{"formula": "Ti5Cu8Ga3", "sg": "Pm-3m, #221", "xc": "PBEsol, at 300 K with vibrations", "V(300 K) from PBEsol including phonons [Å3/atom]": 13.54}
{"formula": "spinel AgInCr4S8", "case": "(1 1 1) surface plane", "xc": "DFT (r2SCAN)", "remark": "may be polar", "surface energy γ [J m⁻²]": 0.9}
{"formula": "Li4BaTe3", "sg": "R-3m, #166", "xc": "r2SCAN+rVV10", "ΔH_f [eV/atom]": -1.4}
{"formula": "Sr2Ga3Si4", "sg": "C2/m, #12", "xc": "DFT (r2SCAN)", "crystal density [g/cm³]": 4.05, "decomposition energy ΔE_d (compound minus competing phases) [meV atom⁻¹]": 72, "cohesive energy per atom [eV/atom]": 3.75, "electronic DOS g(E_F) [per eV per atom]": 0.16}
{"formula": "CsK2As", "sg": "Fm-3m", "case": "(100) surface", "xc": "r2SCAN+rVV10", "surface energy γ [J m⁻²]": 0.4}
{"formula": "CuInSnGeAs4", "sg": "I-4", "xc": "DFT (r2SCAN)", "ΔH_f [eV/atom]": -0.2}
{"formula": "ReIr2", "sg": "I41/amd", "xc": "DFT (r2SCAN)", "cell volume per atom [Å3/atom]": 14}
{"formula": "Sr3SnOS4", "sg": "Pnma", "xc": "DFT (r2SCAN)", "crystal density [g/cm³]": 3.60, "decomposition energy ΔE_d (compound minus competing phases) [meV atom⁻¹]": 172, "cohesive energy per atom [eV/atom]": 4.46}
{"formula": "Mo2TcB2", "sg": "P4/mbm, #127", "xc": "DFT (r2SCAN)", "crystal density [g/cm³]": 9.32, "decomposition energy ΔE_d (compound minus competing phases) [meV atom⁻¹]": 44, "cohesive energy per atom [eV/atom]": 6.37, "electronic DOS g(E_F) [per eV per atom]": 0.67}
{"formula": "DyNiPtO4", "sg": "P4/mmm, #123", "xc": "r2SCAN+U", "cell volume per atom [Å3/atom]": 13}
{"formula": "CoSn", "sg": "P6/mmm", "xc": "DFT (r2SCAN)", "crystal density [g/cm³]": 8.62, "decomposition energy ΔE_d (compound minus competing phases) [meV atom⁻¹]": 52, "cohesive energy per atom [eV/atom]": 3.94, "electronic DOS g(E_F) [per eV per atom]": 0.51}
{"formula": "LiFeTe2", "sg": "P-3m1, #164", "xc": "DFT (r2SCAN)", "ΔH_f [eV/atom]": -0.4}
{"formula": "CuRh2O4", "sg": "Pnma, #62", "xc": "r2SCAN+U", "spin-spiral energy gain over the lowest collinear state [meV per magnetic atom]": 0.0, "spin-spiral rotation angle per unit length [° per nm]": 0, "canting angle from collinear alignment of the spin spiral's closest spins that rotate relative to each other [degrees]": 0.00}
{"formula": "CdGaBiSe", "sg": "P63mc", "xc": "r2SCAN+D4", "magnetic moment [Bohr magnetons per atom]": 0.0}
{"formula": "YMn4C3", "sg": "P4/mmm, #123", "xc": "DFT (r2SCAN)", "calculated band gap [eV]": 0.0}
{"formula": "V8Mn5Al3", "sg": "R3m, #160", "xc": "DFT (r2SCAN)", "crystal density [g/cm³]": 5.74, "cohesive energy per atom [eV/atom]": 4.25, "electronic DOS g(E_F) [per eV per atom]": 0.79}
{"formula": "YSi6", "sg": "Cmcm", "xc": "the learned potential PET-MAD, at its own relaxed structure and not DFT's", "mean atomic volume of the MLFF-optimized structure [Å3/atom]": 18.02, "MLFF-predicted E_form after MLFF relaxation [eV/atom]": -0.010, "formation energy with respect to competing phases, with relaxations and energies from the same ML interatomic potential [meV atom⁻¹]": 266}
{"formula": "NbNi3Se5", "sg": "P21/m, #11", "xc": "r2SCAN+rVV10", "largest local moment [Bohr magnetons]": 0.66, "magnetisation μ_0M [T]": 0.00, "modulus of the electron spin polarization P(E_F) [%]": 0.00, "FM stabilisation energy against the most favourable competing order [meV per magnetic atom]": -13}
{"formula": "AlRuO4", "sg": "P-421m", "xc": "hybrid DFT (HSE06)", "calculated minimum direct band gap [eV]": 1.54}
{"formula": "Co13Ni10B6", "sg": "Fm-3m", "xc": "DFT-PBEsol", "bulk elastic modulus [GPa]": 251}
{"formula": "BeGa2Te2", "sg": "Pnna, #52", "xc": "r2SCAN+rVV10", "crystal density [g/cm³]": 5.18, "decomposition energy ΔE_d (compound minus competing phases) [meV atom⁻¹]": 60, "cohesive energy per atom [eV/atom]": 3.28}
{"formula": "Ni2ZrO5", "sg": "Cmcm, #63", "xc": "r2SCAN+U", "cell volume per atom [Å3/atom]": 12}
{"formula": "CsS", "sg": "Cm, #8", "experimental value": "CsS (Immm): volume = 43.97 Å³/atom (diffraction)", "xc": "DFT (r2SCAN)", "cell volume per atom [Å3/atom]": 45}
{"formula": "Pd4Al3Ge", "sg": "R3, #146", "xc": "DFT (r2SCAN)", "crystal density [g/cm³]": 8.25, "decomposition energy ΔE_d (compound minus competing phases) [meV atom⁻¹]": 24, "cohesive energy per atom [eV/atom]": 4.66, "electronic DOS g(E_F) [per eV per atom]": 0.20}